DFT results

- NiPtPdAu (Cm): EAM (force field) mean atomic volume 14.4 Å^3/atom
- PtCoSi4 (R-3m): DFT (PBEsol) mean atomic volume 14.1 Å^3/atom
- VTaO4 (I-4m2): SevenNet-l3i5 (machine-learned potential) mean atomic volume 12.8 Å^3/atom
- wurtzite aluminum antimonide (P6_3mc): DFT (PBE) mean atomic volume 30.2 Å^3/atom [lab value: AlSb (F-43m): volume 28.86 Å³/atom (diffraction)]
- rock-salt hafnium carbide (Fm-3m): DFT (PBE) mean atomic volume 12.6 Å^3/atom
- BaSrTiSnO6 (F-43m): MACE-MPA-0 (machine-learned potential) mean atomic volume 13.4 Å^3/atom
- WMo3Te5Se3 (Pm): rev-vdW-DF2 mean atomic volume 23.8 Å^3/atom
- niobium pentoxide (Pmmn): DFT (PBEsol) mean atomic volume 13.9 Å^3/atom [lab value: Nb2O5 (C2/c): volume 11.91 Å³/atom (diffraction)]
- Zn4SeS3 (P-43m): MACE-MPA-0 (machine-learned potential) mean atomic volume 21.1 Å^3/atom
- GaAl2PSbAs (P1): MACE-MPA-0+D3(BJ) (machine-learned potential) mean atomic volume 23.5 Å^3/atom
- PbSnCl4 (Pmn2_1): optB88-vdW mean atomic volume 27.2 Å^3/atom
- Bi2Sb2Se3Te2S (Pm): PBE+D3(BJ) mean atomic volume 28.4 Å^3/atom